orthorhombic InAuBaS3 (space group Cmcm) / r2SCAN+rVV10 / volume: 25 Å³/atom
Mn2C (space group P-31m) / DFT-r2SCAN / volume: 10 Å³/atom
KCuSc2Se4 (space group Cmcm) / r2SCAN+rVV10 / volume: 23 Å³/atom
AgBe2AlTe4 (space group I-42m) / r2SCAN+rVV10 / volume: 26 Å³/atom
orthorhombic InMg3LiO5 (space group Cmcm) / r2SCAN+rVV10 / volume: 10 Å³/atom
trigonal CdSb2O6 (space group P321) / r2SCAN+rVV10 / volume: 12 Å³/atom
orthorhombic InCdNaI2Br2 (space group Pnma) / DFT-r2SCAN / volume: 34 Å³/atom
rhombohedral W2CsO6 (space group R3m) / DFT-r2SCAN / volume: 15 Å³/atom
tetragonal ZnLa2O4 (space group P42/ncm) / r2SCAN+U / volume: 14 Å³/atom
rhombohedral Al2Ga2Ge4TeSe3 (space group R3m) / DFT-r2SCAN / volume: 26 Å³/atom
Co7Pt24Si (space group Pm-3m) / DFT-r2SCAN / volume: 15 Å³/atom
BTe (space group R-3m) / vdW-DF-cx / volume: 20 Å³/atom
AgSbO3 (space group Fd-3m) / DFT-r2SCAN / volume: 14 Å³/atom; vs experiment: volume 13.44 Å³/atom (298 K, diffraction)
cubic Be3Zn4Ge3O12S (space group P-43n) / DFT-r2SCAN / volume: 12 Å³/atom
rhombohedral YSiTe3 (space group R-3) / r2SCAN+D4 / volume: 34 Å³/atom
orthorhombic Ti3Ba6Te2O18 (space group Imm2) / DFT-r2SCAN / volume: 14 Å³/atom